DFT results

| formula | space group | system | method | remark | largest local magnetic moment (spin contribution) [μB] | observed |
|---|---|---|---|---|---|---|
| vanadium niobium oxide VNbO4 | Pbcn, #60 | - | HSE06 hybrid DFT | - | 1.597 | - |
| LuCoH3 | Cmcm | (100) surface, 3.5 Å film | r2SCAN meta-GGA | - | 0.978 | - |
| α-PbO2-type SnO2 | Pbcn | W substituting for Sn, 1 in 8 | r2SCAN meta-GGA | doubtful: differences from other cells or methods may come from unequal k-meshes, smearings or other settings | 0.986 | - |
| nickel germanate | Fd-3m, #227 | - | SOGGA11 | - | 1.595 | ordered moment = 2.2 μB (cubic, for Ni, 4.2 K) |
| gahnite (zinc aluminate) | - | titanium substitutional on zinc, 1 in 8 | r2SCAN meta-GGA | doubtful | 1.402 | - |
| Ir2NiO6 | P42/mnm | (001) surface, 13.9 Å film | HSE06 hybrid DFT | - | 1.708 | - |
| MgV2O4 | I41/amd | - | r2SCAN+D3(BJ)-ATM | - | 1.562 | ordered moment = 0.7 μB (for V, neutron diffraction) |
| CaIrO3-type magnesium metagermanate | - | ruthenium substitutional on germanium, 1 in 6 | PBEsol+U+SOC | doubtful: differences from other cells or methods may come from unequal k-meshes, smearings or other settings | 1.331 | - |